DFT results

NbPtAl (F-43m) by PBEsol => ΔEf -0.67 eV atom⁻¹
w-boron nitride, +1.5% shear strain between [11-20] and [1-100] by PBEsol => energy relative to the unstrained structure 1.669 meV per atom, shear stress 6.067 GPa
Zr3Ti3CuSe2 (P-62m, #189) by HSE06 => calculated band-gap energy 0.00 eV
Mo2Ru4AgAl (R-3m, #166), -3.6% uniaxial strain along [0001] by PBEsol => electronic density of states near the Fermi level (within about 0.2 eV) 0.341 states/eV per atom, energy relative to the unstrained structure 19.40 meV per atom, σ (uniaxial, tension positive) -12.61 GPa
rocksalt indium nitride (Fm-3m, #225), -3% uniaxial strain along [110] by GFN1-xTB (tight binding) (remark: without LO-TO splitting) => maximum zone-center phonon frequency (no LO-TO splitting) 274 cm-1 [observed: InN (F-43m): highest zone-centre phonon = 457 cm⁻¹ (film, Raman scattering)]
MgBeHg2S4 (I-42m, #121) by HSE06 => lowest optical phonon frequency at Γ (imaginary shown as negative) 43.32 cm-1
infinite-layer CaCuO2, -1.5% uniaxial strain along [110] by rMS-RPBEl => calculated band-gap energy 0.00 eV [observed: unstrained CaCuO2 (P4/mmm): band gap = 1.5 eV]
Au3Ag3Sn2 (P-6m2, #187) by SevenNet-l3i5 (machine-learned potential) => bulk modulus 85 GPa